{"formula": "SrGa₂ (strontium digallide)", "sg": "P6/mmm", "case": "[11̄00] axis strained uniaxially by +1.6%", "xc": "r²SCAN", "remark": "without LO-TO splitting", "maximum zone-center phonon frequency (no LO-TO splitting) [1/cm]": 218}
{"formula": "YInN2", "sg": "R-3m", "case": "on the lattice of ScInN2", "xc": "LDA", "remark": "without LO-TO splitting", "maximum zone-center phonon frequency (no LO-TO splitting) [1/cm]": 653}
{"formula": "WSeTe", "case": "sheet, +2.25% uniaxial strain along a shortest lattice vector, other dimensions held", "xc": "CHGNet 0.3.0 (machine-learned potential)", "remark": "without LO-TO splitting", "maximum zone-center phonon frequency (no LO-TO splitting) [1/cm]": 228}
{"formula": "Bi1 Ga1 O3", "sg": "P6₃/mmc", "xc": "PBEsol", "remark": "without LO-TO splitting", "maximum zone-center phonon frequency (no LO-TO splitting) [1/cm]": 675}
{"formula": "InPb", "sg": "Pm-3m", "case": "on the lattice of LiPb", "xc": "PBE", "remark": "without LO-TO splitting", "maximum zone-center phonon frequency (no LO-TO splitting) [1/cm]": 127}
{"formula": "WMoS2Se2", "case": "sheet", "xc": "PET-OMat-S (machine-learned potential)", "remark": "without LO-TO splitting", "maximum zone-center phonon frequency (no LO-TO splitting) [1/cm]": 396}
{"formula": "Cs4CaPb3Br12", "sg": "Im-3m", "xc": "MACE-MPA-0 (machine-learned potential)", "remark": "without LO-TO splitting", "maximum zone-center phonon frequency (no LO-TO splitting) [1/cm]": 181}
{"formula": "cubic perovskite barium titanate", "lab value": "BaTiO3 (P4mm): highest zone-centre phonon 519 cm⁻¹ (polycrystal, Raman)", "xc": "r²SCAN", "remark": "without LO-TO splitting", "maximum zone-center phonon frequency (no LO-TO splitting) [1/cm]": 470}
{"formula": "HfTe₂ (hafnium ditelluride)", "sg": "P3̄m1", "case": "ε = -4.5% along [11̄00], all other strain components zero", "xc": "PBE+D3(BJ)", "remark": "without LO-TO splitting", "maximum zone-center phonon frequency (no LO-TO splitting) [1/cm]": 192}
{"formula": "K2Pb2Se5", "sg": "C2/c", "xc": "PET-OMat-S (machine-learned potential)", "remark": "without LO-TO splitting", "maximum zone-center phonon frequency (no LO-TO splitting) [1/cm]": 213}
{"formula": "Al2SeS", "sg": "R3m", "xc": "PBE+D3(BJ)", "remark": "without LO-TO splitting", "maximum zone-center phonon frequency (no LO-TO splitting) [1/cm]": 478}
{"formula": "HfGeSi2O8", "sg": "I-4m2", "xc": "PBE", "remark": "without LO-TO splitting", "maximum zone-center phonon frequency (no LO-TO splitting) [1/cm]": 1030}
{"formula": "O6 Pb1 Sn1 V2", "sg": "Fm3̄m", "xc": "PET-OMat-S (machine-learned potential)", "remark": "without LO-TO splitting", "maximum zone-center phonon frequency (no LO-TO splitting) [1/cm]": 705}
{"formula": "N2 Sc1 Y1", "sg": "C2/m", "case": "[100] axis strained uniaxially by +0.8%", "xc": "PBEsol", "remark": "without LO-TO splitting", "maximum zone-center phonon frequency (no LO-TO splitting) [1/cm]": 607}
{"formula": "vacancy-ordered double perovskite cesium tin(IV) iodide", "xc": "PBE+D3", "remark": "without LO-TO splitting", "maximum zone-center phonon frequency (no LO-TO splitting) [1/cm]": 144}
{"formula": "Pb2 S1 Se1", "sg": "Pmm2", "xc": "PET-OMat-S (machine-learned potential)", "remark": "without LO-TO splitting", "maximum zone-center phonon frequency (no LO-TO splitting) [1/cm]": 97}